Simulation summary

Pd$_3$In (space group Pm-3m), +0.8% [110] uniaxial strain
functional: mBEEF
average volume per atom: 15.8 Å^3/atom

TaPt$_2$ (space group Cmcm)
functional: optPBE-vdW
average volume per atom: 16.6 Å^3/atom
measured: volume 15.90 Å³/atom (diffraction)

face-centered cubic iridium
functional: r2SCAN+rVV10
average volume per atom: 14.2 Å^3/atom
measured: volume 14.15 Å³/atom (diffraction)

η-Ti$_3$N$_2$ (space group R-3m)
functional: DFT-HSE06
average volume per atom: 11.0 Å^3/atom

In$_2$Ga$_4$AsP$_3$BiSb (space group C2)
functional: optB88-vdW
average volume per atom: 26.8 Å^3/atom

Cu$_5$SnSi (space group P4/mmm)
functional: DFT (LDA)
average volume per atom: 13.3 Å^3/atom

BaSrWAlO$_6$ (space group F-43m)
functional: SG4
average volume per atom: 11.9 Å^3/atom

Sr$_2$FeNbO$_6$ (strontium iron niobate) (space group Fm-3m)
functional: DFT-PBEsol
remark: not the ground state; doubtful: two programs disagree under PBEsol
average volume per atom: 12.2 Å^3/atom

Cu2ZnHfS2Te2 (space group Fmm2), at 4 GPa
functional: DFT-HSE06
average volume per atom: 22.6 Å^3/atom

lithium niobite (LiNbO$_2$), +3% [11-20] uniaxial strain
functional: DFT-PBEsol
average volume per atom: 9.6 Å^3/atom
measured: unstrained LiNbO2 (P63/mmc): volume 9.66 Å³/atom (diffraction)

Ti$_2$Ru (space group I4/mmm)
functional: SCAN
average volume per atom: 15.0 Å^3/atom

MnAu$_2$ (space group I4/mmm)
functional: BLYP
average volume per atom: 18.2 Å^3/atom

Cd$_3$Al$_2$GaSb$_3$Te$_3$ (space group Cm)
functional: DFT-PBEsol
average volume per atom: 31.3 Å^3/atom

Ca$_4$Sn$_2$Te$_7$Se (space group Pm)
functional: r2SCAN+SOC
average volume per atom: 32.3 Å^3/atom

Ti3MoCo2 (space group P4/mmm)
functional: DFT-PBEsol
average volume per atom: 13.5 Å^3/atom

Rh$_2$CuAl (space group P4/mmm)
functional: WC
average volume per atom: 13.0 Å^3/atom

H2InBr5 (space group P1)
functional: optB88-vdW
average volume per atom: 28.2 Å^3/atom

KLi$_2$VO$_4$ (space group I-42m)
functional: AM05
average volume per atom: 12.7 Å^3/atom

MgZrRu$_4$ (space group F-43m)
functional: DFT-r2SCAN
average volume per atom: 16.0 Å^3/atom

CsRbNiO2 (space group Cmcm)
functional: DFT-HSE06
average volume per atom: 25.1 Å^3/atom

TaNbO2I6 (space group Cm)
functional: rVV10
average volume per atom: 31.3 Å^3/atom

Ba$_2$ZrSnO$_6$ (space group Fm-3m), at p = 4 GPa
functional: MS-B86bl
average volume per atom: 14.4 Å^3/atom

omega-phase niobium, +3% [1-100] uniaxial strain
functional: EAM (force field)
average volume per atom: 18.7 Å^3/atom
measured: unstrained Nb (Im-3m): volume 18.56 Å³/atom (diffraction)

NaBeSb (space group P6$_3$/mmc)
functional: DFT (LDA)
average volume per atom: 21.6 Å^3/atom
measured: volume 23.10 Å³/atom (diffraction)